In the lab, Ag (Fm-3m) shows a mean surface energy of 1.14 J/m². According to PBEsol, the (111) surface of Ag in Fm-3m (4.7 Å film) has a surface energy of 1.0 J/m^2.

According to PBE, a neutral Ti vacancy defect in BaSrTi₂O₆ in No. 44 (simulation box of 30 atoms) has a mean outward NN displacement Δr around the defect of 0.174 Å and a max. displacement of host atoms of 0.272 Å.

According to PBEsol, PtPdSi2 in Pmn21 has an average DOS within approximately ±0.2 eV of the Fermi level of 0.232 states/eV per atom.

When CdCr2S4 (normal cubic spinel, Fd-3m) is measured, the ordered moment is 3 μB (single crystal, for Cr, 2 K, SQUID magnetometry). According to PBE, CdCr₂S₄ in No. 141 has a maximum site-projected spin moment of 2.923 Bohr magnetons.

As measured, Pd (phase not stated) has a band gap of 0 eV (a metal, no gap). At the WC level, bcc Pd shows a calculated Eg of 0.0 eV.

When RuO2 (P42/mnm) is measured, the work function is 5.1 eV. At the PBEsol level, rutile RuO₂(100) (film 8.9 angstroms in thickness) shows a work function φ of 5.7 eV.

At the revPBE level, TiNbGe₂Si₂(100) in No. 5 (film 8.5 angstroms in thickness) (remark: doubtful: it includes the strain energy of another functional's geometry) shows a surface energy of 1.5 J/m^2.

At the PBEsol level, a neutral O vacancy in CaPd3O4 in Pm-3n (32-atom cell, from the pure elements) shows a ΔEf of 3.2 eV.